Calculated properties

[PBE+D3] rhombohedral ordered Mg0.5Zn0.5O (space group R-3m) (remark: doubtful: it includes the strain energy of another functional's geometry): formation energy from the elements = -2.1 eV/atom
[GGA-PBEsol] (110)-oriented tetragonal Zr2CO surface (space group P4/mmm), 9.2-Å-thick slab: average nearest-neighbor distance ⟨d_NN⟩ = 2.232 Å, distance between the top and bottom atomic planes of the slab = 7.198 Å, separation of the closest pair of atoms = 2.159 Å
[GGA-PBEsol] AuInTe2 (space group P3m1), (11-20) surface, 9.1 Å film: specific surface energy = 0.2 J m-2
[GGA-PBE] (100)-oriented orthorhombic ordered Ge0.5Si0.5O2 surface (space group Cmmm), 12.3-Å-thick slab: average nearest-neighbor distance ⟨d_NN⟩ = 1.782 Å, distance between the top and bottom atomic planes of the slab = 11.86 Å, separation of the closest pair of atoms = 1.699 Å
[r²SCAN] NiB (space group Cmcm), (001) surface, 8.9 Å film (remark: doubtful: it includes the strain energy of another functional's geometry): specific surface energy = 2.7 J m-2
[GGA-PBEsol] SnO (tin monoxide), two-dimensional structure: E_vac − E_VBM = 5.5 eV
[GGA-PBE] (100)-oriented tetragonal Zn3STe2 surface (space group I-4m2), 6.3-Å-thick slab: electron affinity χ = 3.8 eV
[GGA-PBE] (001)-oriented germanium-I surface, 8.6 Å thick hydrogen-passivated film: z_max − z_min of the non-H nuclei in the slab = 7.087 Å, shortest distance between non-H atoms = 2.472 Å
[r²SCAN] (100)-oriented tetragonal WRuN surface (space group P4/nmm), 4.2-Å-thick slab: WF = 4.6 eV
[PBE+D3(BJ)] rhombohedral SbVC2 (space group R3m), two-dimensional structure, 2 ML: average nearest-neighbor distance ⟨d_NN⟩ = 2.000 Å, thickness excluding van der Waals radii = 10.33 Å, average layer spacing d_avg = 6.908 Å
[MACE-MPA-0 (machine-learned potential)] IrPd (space group P4/mmm): volume per atom = 15 Å3/atom
[Stillinger-Weber (force field)] CdHgZn2Se4 (space group Pm): mixing enthalpy with respect to R3m CdZnSe2 and R3m HgZnSe2 = 0.134 meV per atom
[BLYP] tetragonal CaCrF4 (space group I4/mcm), v_{F} (q = 0) defect, simulation box of 24 atoms: net spin magnetisation per cell = 17 Bohr magnetons, maximum local spin moment = 3.254 Bohr magnetons
[HSE06@PBE] 2H-tungsten disulfide (space group P63/mmc), two-dimensional structure, 2 ML: calculated VBM–CBM gap = 2.0 eV; vs lab value: WS2 (2H monolayer, P63/mmc): optical gap = 1.95 eV (monolayer, film, 280 K, photoluminescence)
[r²SCAN] (11-20)-oriented alpha-molybdenum diboride surface, 7.5-Å-thick slab: specific surface energy = 2.3 J m-2
[PBE+D3(BJ)] monoclinic ordered W0.5Mo0.5Se2 (space group C2/m), two-dimensional structure, 1-layer: calculated VBM–CBM gap = 1.5 eV; vs lab value: W0.5Mo0.5Se2 (monolayer, P63/mmc): optical gap = 1.57 eV (monolayer, 300 K, photoluminescence)
[LDA] NiRh2S4 (space group Fd-3m): volume per atom = 16 Å3/atom
[GGA-PBEsol] monoclinic RbKAlGaH8 (space group P2/m): mixing enthalpy with respect to Cmmm RbKAl2H8 and Cmmm RbKGa2H8 = 3.746 meV per atom
[PBE+D3(BJ)] (10-10)-oriented 4H-silicon carbide surface (space group P63mc), 5.3 Å thick hydrogen-passivated film: E_vac − E_VBM = 5.1 eV
[r²SCAN] orthorhombic HfZr3Ti2N6 (space group Amm2): unit-cell edge length a = 4.485 Å, unit cell dimension b = 4.484 Å, unit-cell edge length c = 13.45 Å
[GGA-PBE] rhombohedral ScAlCl6 (space group R-3), Ti_{Al} defect, 1/4 substitution: substitution energy E_sub = -0.5 eV
[GGA-PBE] (010)-oriented fergusonite lutetium tantalate surface (space group C2/c), 16.3-Å-thick slab: E_vac − E_VBM = 7.2 eV
[LDA] monoclinic In2Ga2AlP4As (space group Cm) (remark: doubtful: it includes the strain energy of another functional's geometry): mixing enthalpy with respect to Cm Ga4AlP4As and Cm In4AlP4As = 10.72 meV per atom
[GGA-PBEsol] tetragonal LuNi2B2C (lutetium nickel borocarbide) (space group I4/mmm), (100) slab, 6.9-Å-thick slab: WF = 4.4 eV